Simulation summary

[r²SCAN] Cu2CoSiS4 [Pc] (remark: not the ground state): net magnetization = 0.4 μ_B/atom
[PBEsol] La2O2Se [I4/mmm], +0.5% (001) biaxial strain: energy difference ΔE with respect to the unstrained lattice = 0.490 meV per atom, mean biaxial stress (tension positive) = 0.898 GPa
[PET-OMat-S (machine-learned potential)] Cu2CdSiSSe3 [Cm]: elastic Debye temperature θ_D = 262.9 K
[QSGW] ordered Ga0.75Al0.25P0.5Sb0.5 [Cmm2]: computed E_g^dir = 1.141 eV
[HSE06] SrYNO [P4/mmm]: computed E_g = 1.6 eV
[rVV10] ordered TiSSe0.5Te0.5 [P3m1], in the unit cell of Hf2S2SeTe: lowest optical-branch frequency at the BZ center (negative for an imaginary mode) = -101.2 cm^-1
[mBEEF] Al3P2Sb [P3m1], [11-20] axis strained by -2.4%, remaining dimensions unchanged: energy difference ΔE with respect to the unstrained lattice = 6.203 meV per atom, uniaxial tensile stress (negative in compression) = -3.594 GPa
[HSE06] ZrPtAg [I4mm], on the lattice of TiPtAg: computed E_g = 0.0 eV
[PBEsol] NaDyS2 [R-3m], +2% biaxial strain in the (11-20) plane, other dimensions held: lowest optical-branch frequency at the BZ center (negative for an imaginary mode) = 104.8 cm^-1
[PET-MAD-S 1.6 (machine-learned potential)] KTlCu4Nb2S8 [Pm]: E_form = -0.9 eV/atom
[PBEsol] TiRu2Ge [P4/mmm] (remark: doubtful: the k-mesh, or the interpolation on it, may be too coarse): CTE perpendicular to c at room temperature = 6.867 ppm/K, linear thermal expansivity along c at room temperature = 8.970 ppm/K
[HSE06] V3Zn6Al2Ga [C2/m], -2.25% (001) biaxial strain: density of electronic states g(E) within roughly 0.4 eV on either side of the Fermi level = 0.226 states/eV per atom, energy difference ΔE with respect to the unstrained lattice = 13.16 meV per atom, mean biaxial stress (tension positive) = -7.167 GPa
[r²SCAN] InB3Sb2As2 [Amm2], -3% (001) biaxial strain: a-axis lattice constant = 3.543 angstrom, lattice parameter b = 7.528 angstrom, lattice constant c = 11.23 angstrom, density ρ = 5.994 g/cm^3, nearest-neighbor distance averaged over all atoms = 2.214 angstrom, shortest bond length from In to its first coordination sphere = 2.472 angstrom
[r²SCAN] Ni3C [R-3c], +2.4% biaxial strain in the (0001) plane: strain perpendicular to the (0001) plane = -2.540 %
[HSE06] LaCo2Sn2B [P4/mmm], on the lattice of LaCo2Ga2B: computed E_g = 0.0 eV
[BEEF-vdW] ordered In0.6Ga0.4As0.8Sb0.2 [R3m], +2% (0001) biaxial strain: energy difference ΔE with respect to the unstrained lattice = 6.574 meV per atom, mean biaxial stress (tension positive) = 1.783 GPa
[PET-OMAD-S (machine-learned potential)] CrB-type VB [Cmcm], +2.4% biaxial strain in the (100) plane (remark: without LO-TO splitting): top zone-centre optical mode = 720 cm^-1
[HSE06] SrHOBr [P63mc]: computed E_g = 5.7 eV
[PBEsol+DMFT] BaNi2Ge2O7 [I4/mmm] (remark: not the ground state): maximum PM-phase persistent d-shell moment = 1.869 μB, largest instantaneous d-electron local moment = 1.904 μB
[SCAN+rVV10] In4SbN3 [Pm-3m]: volume per atom = 17 Å³ per atom
[optB88-vdW] ZnSiSb2 [Pna21] (remark: doubtful: it includes the strain energy of another functional's geometry): E_form = 0.1 eV/atom
[r²SCAN] WH [P63/mmc], -1.5% biaxial strain in the (0001) plane (remark: without LO-TO splitting): top zone-centre optical mode = 1071 cm^-1
[PET-OMat-S (machine-learned potential)] Ta2WSi6 [C222]: volume per atom = 14 Å³ per atom
[RS-DDH] Sr2Ta2O7 [Cmcm], under an applied pressure of 20 GPa: computed E_g = 4.7 eV; vs experiment: Sr2Ta2O7 (Cmcm) at ambient pressure: band gap 4.6 eV